DFT results

MS-PBEl gives C4H4I2 [P-1] a computed E_g of 3.02 eV.
DFT (r2SCAN) gives FeCo [Pnma] a N(E) within ~0.2 eV of E_F of 0.617 states/eV per atom, a spin polarisation of the electronic states near the Fermi level of -61.25 % and a maximum site-projected spin moment of 2.962 μ_B. Experiment gives FeCo (Pm-3m) an ordered moment of 2.9 μB (for Fe, ordered alloy, neutron diffraction and magnetometer).
vdW-DF2 gives Zr2PtIr3Si4 [P-4m2] a N(E) within ~0.2 eV of E_F of 0.461 states/eV per atom.
LAK predicts that HgSnSeTe [P63mc] (at 4.5 GPa) (remark: doubtful: the gap is so narrow that the bands may be crossed or inverted) has a computed minimum direct band gap of 0.770 eV.
r2SCAN-L gives YGa2AlN4 [I-4] a computed E_g of 2.17 eV.
r2SCAN+D3(BJ) gives Ge3Cl8 [F-43c] a unit-cell parameter a of 17.37 Å, a mass density of 2.541 g/cm³, an average nearest-neighbor distance ⟨d_NN⟩ of 2.140 Å, a min. Ge–1NN distance of 2.112 Å and a maximum distance from Ge to its first-shell neighbors of 2.428 Å.
DFT (r2SCAN) predicts that VPSe [Immm] ((001) in-plane biaxial strain of +0.75%) has a maximum distance from V to its first-shell neighbors of 2.801 Å and a strain component in the direction normal to (001) of -0.439 %.
MS0 gives Ni2AgSb [P4/mmm] a N(E) within ~0.2 eV of E_F of 0.583 states/eV per atom and a mean Fermi velocity ⟨v_F⟩ of 4.891 10⁵ m/s.
BLYP gives TiIrCoCu [Pmmm] a magnetic moment per atom of 0.16 μB/atom.
DFT (r2SCAN) gives LuZnF5 [C2/c] a CBM effective mass of 0.54 m_e.
DFT (r2SCAN) gives Sr2MgS3 [P-3m1] a computed minimum direct band gap of 3.632 eV.
CHGNet 0.3.0 (machine-learned potential) gives hexagonal diamond Si [P63/mmc] a VRH shear modulus G of 46.88 GPa, a Young's modulus (Voigt–Reuss–Hill average) of 118.7 GPa, an elastic tensor component C11 of 144.6 GPa, an elastic tensor component C12 of 58.88 GPa, an elastic tensor component C13 of 47.79 GPa and an elastic tensor component C33 of 163.1 GPa. As measured, Si (Fd-3m) has a shear modulus of 64.1 GPa and a Young's modulus of 165 GPa (bulk).
DFT (PBEsol) predicts that ordered BeSn0.5Ge0.5P0.5As1.5 [P1] (P = 1 GPa) has a CBM effective mass of 0.30 m_e.
DFT (PBEsol) gives Cs2KVBr6 [Fm-3m] ((001)-layered antiferromagnetic order) a V/N of 34.8 Å3/atom.
SOGGA predicts that Pb7SnS8 [Fm-3m] has a heat of formation of -0.52 eV per atom.
DFT (LDA) gives CdAl4Sb4Se [R3m] (ε = +2.4% along [11-20], all other strain components zero) a computed E_g of 0.64 eV.
rev-vdW-DF2 predicts that Y2GeCl2 [R-3m] has a heat of formation of -1.79 eV per atom.
SCAN predicts that Cu2MnGeS4 [I-42m] has a magnetic moment per atom of 0.63 μB/atom.
PET-OMAD-S+D3(BJ) (machine-learned potential) predicts that 2H-BaNiO3 [P63/mmc] (-2% biaxial strain in the (11-20) plane) has a V/N of 12.3 Å3/atom. As measured, unstrained BaNiO3 (P63/mmc) has a volume of 13.20 Å³/atom (diffraction).
DFT (r2SCAN) predicts that Na2PtS2 [Immm] (remark: doubtful) has a CBM effective mass of 0.42 m_e.
MS2 gives CrCo2Ge [Fm-3m] ((110) in-plane biaxial strain of -4.5%, no out-of-plane cell relaxation) a magnetic moment per atom of 1.00 μB/atom.
r2SCANh gives RaMoF6 [R-3m] ((11-20) in-plane biaxial strain of +2%) a computed E_g of 1.65 eV.
DFT (r2SCAN) predicts that Cr3Pt12Al [P4/mmm] has a magnetic moment per atom of 0.57 μB/atom.
v2-sregTM predicts that Co7Al [Fm-3m] ((001) in-plane biaxial strain of +1.6%) has a magnetic moment per atom of 1.36 μB/atom.
DFT (r2SCAN) predicts that In2Li2SrP2 [R-3m] has a heat of formation of -0.60 eV per atom.
DFT (PBEsol) predicts that ordered InAl0.5Ga0.5Se3 [P1] (uniaxial strain ∥ [001]: +1.5%) has a CBM effective mass of 0.13 m_e.
SCAN+rVV10 predicts that Sr2Au3Ag4 [Fmmm] (uniaxial strain ∥ [001]: +1.5%) has a N(E) within ~0.2 eV of E_F of 0.328 states/eV per atom.
DFT (r2SCAN) predicts that BaGeAs2O8 [C2/m] (-1.6% biaxial strain in the (001) plane) has a unit-cell parameter a of 7.976 Å, a cell parameter along the b axis of 5.253 Å, a c-axis lattice parameter of 7.886 Å, a mass density of 4.925 g/cm³, an average nearest-neighbor distance ⟨d_NN⟩ of 1.789 Å and a min. As–1NN distance of 1.671 Å.
hybrid DFT (HSE06) gives iron(II) oxide (FeO) [P6_3/mmc] (uud state) (remark: doubtful: the cells may be in different spin or electronic states, so their differences needn't come from the stated change) a maximum site-projected spin moment of 3.619 μ_B. In the lab, FeO (Fm-3m) shows an ordered moment of 4.03 μB (for Fe, for the composition Fe₀.₉₉O, at 8 K, by neutron diffraction, on a powder).
hybrid DFT (HSE06) predicts that K4Au2PBi [Amm2] (uniaxial strain ∥ [100]: +2%) has a maximum distance from K to its first-shell neighbors of 4.195 Å and a mean transverse strain ε_trans of -0.528 %.
DFT (r2SCAN) gives LuCoPb [P6_3/mmc] a computed E_g of 0.00 eV.
SevenNet-l3i5 (machine-learned potential) predicts that Rh5Co [P-3m1] has a V/N of 13.8 Å3/atom.